{"formula": "monoclinic La4AgS7", "sg": "C2/m, no. 12", "case": "+2.4% (010) biaxial strain, out-of-plane dimension fixed", "xc": "PET-OMat-S (machine-learned potential)", "strain energy E_s [meV per atom]": 10.93, "half-trace of the in-plane stress tensor (compression negative) [GPa]": 2.701}
{"formula": "tetragonal Sr2ZrPt3Sb4", "sg": "P-4m2, no. 115", "case": "biaxially strained by +1.2% in the (001) plane", "xc": "HSE12s+SOC", "calculated band gap [eV]": 0.00}
{"formula": "PbReF6", "sg": "R-3", "xc": "SevenNet-l3i5 (machine-learned potential)", "enthalpy of formation [eV/atom]": -2.19}
{"formula": "cubic V12PbAs3", "sg": "Fm-3, no. 202", "xc": "r2SCAN", "N(E) within ~0.4 eV of E_F [states/eV per atom]": 0.804}
{"formula": "tetragonal Bi4Ti3O12", "case": "at 5 GPa", "xc": "r2SCAN", "cell length a [Å]": 3.791, "lattice parameter c [Å]": 32.12, "calculated density [g/cm³]": 8.425, "mean distance to the closest neighbouring atom [Å]": 2.024, "min. Bi–1NN distance [Å]": 2.275, "d_max from Bi to its first coordination shell [Å]": 2.870, "experiment": "Bi4Ti3O12 (Aurivillius, I4/mmm) at ambient pressure: a = 3.866 Å; Bi4Ti3O12 (tetragonal, I4/mmm) at ambient pressure: density 7.96 g/cm³"}
{"formula": "ZrP2O6H2", "sg": "P-3m1", "xc": "r2SCAN+D3(BJ)", "calculated band gap [eV]": 4.88}
{"formula": "Sn5STe4", "sg": "R3m", "xc": "SevenNet-l3i5 (machine-learned potential)", "remark": "without LO-TO splitting", "highest Γ-point phonon frequency [1/cm]": 178}
{"formula": "tetragonal Zn8Pb", "sg": "I4/mmm, no. 139", "xc": "SevenNet-l3i5 (machine-learned potential)", "enthalpy of formation [eV/atom]": 0.10}
{"formula": "Heusler Co2FeSi", "case": "[001]–[110] shear strain: +5.4%", "xc": "LDA", "mean magnitude of the group velocity on the Fermi surface [10⁵ m/s]": 1.976, "spin polarization near the Fermi level [%]": -69.97, "maximum local spin moment [Bohr magnetons]": 2.673, "experiment": "unstrained Co2FeSi (L2_1 full Heusler, Fm-3m): ordered moment 2.6 μB (for Fe, 300 K, XMCD at L2)"}
{"formula": "rhombohedral Li2CaPbCl6", "sg": "R3, no. 146", "xc": "r2SCAN-L", "remark": "doubtful", "hole effective mass (harmonic mean over directions) [m_e]": 2.787}
{"formula": "trigonal NbMo5", "sg": "P-3m1, no. 164", "xc": "PBEsol", "bulk modulus B_0 [GPa]": 265}
{"formula": "tetragonal Mn2NiSn", "sg": "P4/mmm, no. 123", "xc": "r2SCAN", "enthalpy of formation [eV/atom]": -0.11}
{"formula": "orthorhombic CoNi", "sg": "Pmma, no. 51", "case": "at 20 GPa", "xc": "r2SCAN", "N(E) within ~0.2 eV of E_F [states/eV per atom]": 0.648, "mean magnitude of the group velocity on the Fermi surface [10⁵ m/s]": 3.844, "spin polarization near the Fermi level [%]": -61.43, "isotropic shear modulus μ (Hill approximation) [GPa]": 112.7, "Hill-averaged Young's modulus [GPa]": 301.9, "maximum local spin moment [Bohr magnetons]": 1.961, "experiment": "CoNi (Fm-3m) at ambient pressure: ordered moment 1.8 μB (for Co, neutron diffraction); CoNi (fcc, Fm-3m) at ambient pressure: shear modulus 69.6 GPa, Young's modulus 183.4 GPa (tensile test)"}
{"formula": "Sr2TiMoO6", "sg": "Fm-3m", "xc": "HSE06", "enthalpy of formation [eV/atom]": -2.79}
{"formula": "monoclinic Sc4GeSe3", "sg": "P2/c, no. 13", "xc": "PBEsol", "N(E) within ~0.4 eV of E_F [states/eV per atom]": 0.413}
{"formula": "HgAsSb", "sg": "P3m1", "xc": "PBEsol", "remark": "without LO-TO splitting", "highest Γ-point phonon frequency [1/cm]": 173}
{"formula": "chalcopyrite AgInSe2", "case": "uniaxially strained by +1.6% along [001]", "xc": "B1WC", "calculated minimum direct energy gap [eV]": 0.862, "median optical transition energy [eV]": 4.918, "experiment": "unstrained AgInSe2 (chalcopyrite, I-42d): band gap 1.2 eV (298 K)"}
{"formula": "rhombohedral CaPS3", "sg": "R-3, no. 148", "case": "uniaxially strained by +1.5% along [1-100]", "xc": "r2SCAN+D3(BJ)", "average volume per atom [Å^3/atom]": 23.6}
{"formula": "rhombohedral Y2Sb2Te3", "sg": "R-3m, no. 166", "xc": "rVV10", "bulk modulus B_0 [GPa]": 23}
{"formula": "orthorhombic BeAsP", "sg": "Pna2_1, no. 33", "xc": "mBEEF", "remark": "doubtful: it includes the strain energy of another functional's geometry", "enthalpy of formation [eV/atom]": -0.32}
{"formula": "tetragonal CaIn2Bi", "sg": "P4/mmm, no. 123", "xc": "HSE06", "calculated band gap [eV]": 0.00}
{"formula": "alpha-Ti", "sg": "P6_3/mmc, no. 194", "xc": "optB88-vdW", "average volume per atom [Å^3/atom]": 17.1, "experiment": "volume 17.64 Å³/atom (diffraction)"}
{"formula": "Fe7Co9", "sg": "I4/mmm", "xc": "PBEsol+DMFT", "maximum long-time d-shell magnetic moment in the paramagnetic phase [Bohr magnetons]": 1.759, "maximum equal-time d-shell moment [Bohr magnetons]": 2.362, "QP mass enhancement": 3.150}
{"formula": "NiAs-type MgS", "xc": "HSE06", "average volume per atom [Å^3/atom]": 17.5, "experiment": "MgS (Fm-3m): volume 17.61 Å³/atom (diffraction)"}